Computed values

Compound & Symmetry & System & Method & Volume [Å³/atom] & lab value \\
\hline
lithium metaantimonate (LiSbO3) & C2/m, No. 12 & - & r2SCAN meta-GGA & 11.6 & LiSbO3 (Pnna): volume = 10.78 Å³/atom (diffraction) \\
palmierite-type strontium orthovanadate & - & - & r2SCAN meta-GGA & 14.1 & volume = 14.10 Å³/atom (diffraction) \\
Ti3Pt11H2 & C222, No. 21 & - & r2SCAN meta-GGA & 13.7 & - \\
La2AuSi & Amm2 & - & r2SCAN meta-GGA & 27.3 & - \\
PdTlPbBi & Cmc21, No. 36 & - & r2SCAN+rVV10 & 25.4 & - \\
PtSi39 & I-4, No. 82 & treated as non-magnetic & r2SCAN meta-GGA & 20.1 & - \\
ZrOs & Pm-3m & - & DFT (PBE) & 17.7 & volume = 17.37 Å³/atom (diffraction) \\
Ir2BeB2 & P63/mmc & - & r2SCAN meta-GGA & 10.4 & - \\
ErCoGe2 & Cmcm, No. 63 & - & r2SCAN meta-GGA & 17.1 & - \\
IrGa2 & Fm-3m, No. 225 & - & r2SCAN meta-GGA & 16.9 & IrGa2 (Cmcm): volume = 15.32 Å³/atom (diffraction) \\
Li5Cr3O7 & P21/m & - & r2SCAN meta-GGA & 8.5 & - \\
SrAuSn3 & I4mm, No. 107 & - & DFT (PBE) & 28.7 & - \\
lutetium oxide chloride (LuOCl) & P4/nmm, No. 129 & - & r2SCAN meta-GGA & 17.3 & - \\
Nb3Co4As4 & Cmm2 & - & r2SCAN meta-GGA & 16.1 & - \\
RbSiN2H & Cmce, No. 64 & - & r2SCAN+rVV10 & 13.5 & - \\
Li2ZnF4 & P4122 & - & r2SCAN meta-GGA & 10.2 & - \\
Ba3Sc2O5I2 & I4/mmm & - & r2SCAN meta-GGA & 21.9 & - \\
Na3TbCl6 & R-3, No. 148 & - & r2SCAN meta-GGA & 26.9 & - \\
Pt2B2O & I4/mmm & - & DFT (PBE) & 14.3 & - \\
CdSn2Cl6 & R-3m & - & r2SCAN+rVV10 & 27.8 & - \\
Pt3Si & I4/mcm, No. 140 & - & r2SCAN meta-GGA & 14.7 & - \\
ZrCu2Si2 & I4/mmm, No. 139 & - & r2SCAN meta-GGA & 14.2 & - \\
tungsten sulfide selenide (WSeS) & P-3m1, No. 164 & - & r2SCAN+D4 & 19.5 & - \\
MnFeP4 & P2/m, No. 10 & - & r2SCAN meta-GGA & 13.0 & - \\